According to MACE-MPA-0 (machine-learned potential), Sc3InGaN5 in Imm2 (-3% biaxial strain in the (001) plane) has a volume of 11 Å³/atom.
When Ge (Fd-3m) is measured, the volume is 22.63 Å³/atom (diffraction). At the BEEF-vdW level, monoclinic germanium (Ge) in C2/m, no. 12 shows a volume of 26 Å³/atom.
At the HSE06 level, orthorhombic As1 B4 Bi1 Sb2 in Amm2, no. 38 (+1.6% biaxial strain in the (001) plane) shows a volume of 18 Å³/atom.
At the GGA-PBEsol level, monoclinic Ir1 P1 Sb1 in P2₁/c, no. 14 shows a volume of 18 Å³/atom.
According to PET-OMat-S (machine-learned potential), rhombohedral Co1 F6 Hf1 in R-3, no. 148 has a volume of 17 Å³/atom.
At the GGA-PBEsol level, hexagonal C1 Ga1 Mn1 Ta1 in P-6m2, no. 187 shows a volume of 12 Å³/atom.
According to rSCAN, tetragonal Ba3 Ge1 S4 in P4/mmm, no. 123 has a volume of 30 Å³/atom.
According to GGA-PBEsol, tetragonal Ce2 Cu1 Ru1 Si2 in P-4m2, no. 115 has a volume of 18 Å³/atom.
At the GGA-PBEsol level, infinite-layer SrCuO₂ (-1.2% biaxial strain in the (100) plane) shows a volume of 13 Å³/atom.
Measurements on GeTe (Fm-3m) at ambient pressure find a volume of 27.27 Å³/atom (diffraction). At the LDA level, cubic GeTe in Fm-3m (at 2 GPa) shows a volume of 24 Å³/atom.
According to GGA-PBEsol, rhombohedral C3 Cr1 Ta1 W2 in R3m, no. 160 has a volume of 11 Å³/atom.
At the r2SCAN+rVV10 level, MnNi2Al4 in R-3m (remark: doubtful) shows a volume of 13 Å³/atom.
In the lab, Ba1 Cu1 Fe1 Lu1 O5 (P4mm) shows a volume of 12.58 Å³/atom (diffraction). According to MACE-MPA-0 (machine-learned potential), tetragonal Ba1 Cu1 Fe1 Lu1 O5 in P4mm, no. 99 (remark: not the ground state) has a volume of 13 Å³/atom.
Measurements on AgSbTe2 (P4/mmm) find a volume of 27.91 Å³/atom (293 K, diffraction). At the r²SCAN level, AgSbTe2 in Amm2 shows a volume of 28 Å³/atom.
In experiments on Pu2O3 (P-3m1), the volume is 15.10 Å³/atom (diffraction). According to GGA-PBEsol, Pu2O3 in P-3m1 has a volume of 14 Å³/atom.
Measurements on In2Te3 (F-43m) find a volume of 35.18 Å³/atom (diffraction). According to r2SCAN+D3(BJ), In2Te3 in P3m1 has a volume of 37 Å³/atom.